1. As1 Ga2 P1 in P3m1, (112̄0) surface, t_film = 3.9 Å: PBEsol ionization energy 5.66 eV
2. Cd2 Se1 Te1 in Pmn2₁, (100) surface, t_film = 8.9 Å: PBE0@PBE ionization energy 6.46 eV
3. hexagonal molybdenum(IV) telluride, free-standing 2D crystal, 3L: r2SCAN+rVV10 ionization energy 4.99 eV [experiment: MoTe2 (P63/mmc): ionisation energy = 4.9 eV ((0001) face, photoemission)]
4. In2 P1 Sb1 in P3m1, (112̄0) surface, t_film = 8.7 Å: PW91 ionization energy 4.87 eV
5. rutile-type silicon(IV) oxide, (110) surface, t_film = 9.0 Å: RPBE ionization energy 7.61 eV [experiment: SiO2 (amorphous): ionisation energy = 9.4 eV]
6. Mg2 O3 Zn1 in Immm, (010) surface, t_film = 8.5 Å: PBE ionization energy 5.05 eV
7. tungsten(IV) sulfide in P6₃/mmc, free-standing 2D crystal, 3L: LDA ionization energy 5.36 eV [experiment: WS2 (R3m): ionisation energy = 5.74 eV (film, 1 layer)]
8. Al2 In3 P5 in I4̄m2, (100) surface, t_film = 6.1 Å: r²SCAN ionization energy 5.44 eV
9. Mo1 S2 Se2 W1 in Pm, free-standing 2D crystal, 2L: vdW-DF (remark: doubtful) ionization energy 5.81 eV
10. Ba2 Te3 in I4₁md, (110) surface, t_film = 7.0 Å: HSE06 ionization energy 4.59 eV
11. Al3 N1 P1 Sb1 in Cm, (010) surface, t_film = 5.4 Å: r²SCAN ionization energy 5.18 eV
12. Mo1 S5 Se1 W2 in Cm, free-standing 2D crystal, 1 layer thick: LDA (remark: doubtful) ionization energy 6.05 eV
13. germanium(II) telluride, free-standing 2D crystal: LDA ionization energy 4.26 eV
14. Al1 Ga3 In2 S2 Se4, free-standing 2D crystal: HSE06@PBE (remark: doubtful) ionization energy 6.22 eV
15. 1T-PtSe2 in P-3m1, sheet, 1 layer: MS2 ionization energy 5.81 eV
16. wurtzite indium monophosphide in P6₃mc, (101̄0) surface, t_film = 3.6 Å: PBE ionization energy 5.30 eV [experiment: InP (phase not stated): ionisation energy = 5.69 eV (photothreshold)]